Calculated properties

Compound, Space group, Case, Method, Remark, Result, observed
tetragonal RuRh2Pt, "I-4m2, #119", "ε_[001] = +0.5%, uniaxial", rev-vdW-DF2, -, electronic DOS in a window of about ±0.2 eV centered on the Fermi energy 1.230 states/eV per atom; average band velocity magnitude at EF 4.376 10⁵ m/s; ΔE vs. the undeformed cell 0.346 meV per atom; axial stress under uniaxial loading (tensile positive) 1.623 GPa, -
tetragonal In4AlAs5, "I-4m2, #119", -, r2SCAN+rVV10, doubtful: it includes the strain energy of another functional's geometry, enthalpy of formation -0.40 eV/atom, -
orthorhombic Cs2Rb2AuIBr2, "Cmmm, #65", -, DFT (r2SCAN), -, calculated density 3.989 g/cm³; mean nearest-neighbour distance 3.585 Å; cell parameter a 10.29 Å; b 14.50 Å; unit cell dimension c 5.139 Å; avg. distance from Br to its 6 NNs 3.633 Å, -
Heusler TiCu2Al, -, -0.8% isotropic strain within the (001) plane, PET-OMat-S (machine-learned potential), -, min. optical phonon freq. at Γ (imag. as negative) 141.9 cm-1, -
CsRbK2OI2, I4mm, -, SevenNet-l3i5 (machine-learned potential), -, enthalpy of formation -1.41 eV/atom, -
monoclinic V5Ni, "P2/m, #10", "+1.5% (001) biaxial strain, out-of-plane dimension fixed", hybrid DFT (HSE06), -, calculated band-gap energy 0.00 eV, -
BaAu5, F-43m, -, HSE12s, -, V/N 21.7 A^3/atom, BaAu5 (P6/mmm): volume 21.23 Å³/atom (diffraction)
monoclinic MgGeN2 (magnesium germanium nitride), "Cm, #8", -, DFT (r2SCAN), -, cell parameter a 10.55 Å; b 3.149 Å; unit cell dimension c 5.738 Å; calculated density 4.404 g/cm³; mean nearest-neighbour distance 1.887 Å; β (conventional cell) 98.56 °, "MgGeN2 (Pna21): density 4.41 g/cm³ (X-ray density, X-ray powder diffraction)"
tetragonal Au2ZnSiTe4, "I-42m, #121", -, DFT-PBEsol, -, V/N 28.8 A^3/atom, -
orthorhombic BaCu3O4, "Cmmm, #65", -, N12, -, electronic DOS in a window of about ±0.2 eV centered on the Fermi energy 0.323 states/eV per atom; spin polarization around the Fermi energy 2.62 %; largest atomic spin magnetic moment 0.207 μB, -
rock-salt PbSe, Fm-3m, -3.6% uniaxial strain along [111], DFT (LDA), -, V/N 27.2 A^3/atom, "unstrained PbSe (Fm-3m): volume 28.45 Å³/atom (120 K, diffraction)"
trigonal Pb2SiGeC2, "P3m1, #156", -, DFT (LDA), doubtful: the cell and its end members may not have kept one structure, mixing energy relative to Pb2SiGe3 and Pb2SiC3 in the P3m1 structure -34.70 meV per atom, -
galena (lead sulfide), "Fm-3m, #225", -, DFT-PBEsol, -, bulk modulus K 59 GPa, "bulk modulus 59.3 GPa (galena, single crystal, 298 K, from single-crystal elastic constants)"
hexagonal InGaBP3, "P6_3mc, #186", -3% isotropic strain within the (0001) plane, DFT (r2SCAN), without LO-TO splitting, top zone-centre optical mode 698 cm-1, -
rhombohedral Zn5STe4, "R3m, #160", -, DFT (LDA), -, calculated band-gap energy 0.45 eV, -
tetragonal Ta3Al2, "P4/mbm, #127", -, DFT (r2SCAN), -, cell parameter a 6.941 Å; unit cell dimension c 3.478 Å; calculated density 11.83 g/cm³; mean nearest-neighbour distance 2.583 Å, -
tetragonal LaY2AlC, "P4/mmm, #123", -, PET-OMat-S (machine-learned potential), doubtful: the cell and its end members may not have kept one structure, mixing energy relative to Y3AlC and La3AlC in the Pm-3m structure 37.78 meV per atom, -
rhombohedral NaRhTe2, "R-3m, #166", -, TM, doubtful: the gap is so narrow that the bands may be inverted, effective mass of electrons 0.39 m_0, -
NiSe, P42/mmc, -, AM05, -, electronic DOS in a window of about ±0.4 eV centered on the Fermi energy 0.752 states/eV per atom, -
tetragonal Ba2ZrTiN4, "P4mm, #99", "+2.4% (001) biaxial strain, out-of-plane dimension fixed", DFT-PBEsol, -, min. optical phonon freq. at Γ (imag. as negative) 70.30 cm-1, -
orthorhombic InBiO4, "Cmmm, #65", -, r2SCAN+rVV10, -, V/N 13.2 A^3/atom, -
MnCo2Pb3, Cmmm, -, hybrid DFT (HSE06), without LO-TO splitting, top zone-centre optical mode 217 cm-1, -
trigonal ZrVNbN3, "P3m1, #156", -, MACE-MPA-0 (machine-learned potential), -, elastic tensor component C44 128.0 GPa; polycrystalline Poisson's ratio ν (Hill average) 0.334; longitudinal sound velocity vl (polycrystalline) 7.182 km s⁻¹; polycrystalline shear wave velocity 3.589 km s⁻¹; θD from the mean sound velocity 544.3 K, -
trigonal Mo2SSeTe2, "P3m1, #156", -, HSE06+D3(BJ), -, V/N 20.1 A^3/atom, -